Calculated properties

* Ba2MgMoO6 (space group Fm-3m): r²SCAN r2SCAN gap without the coupling 2.50 eV; vs observed: band gap 2.7 eV (powder, diffuse reflectance)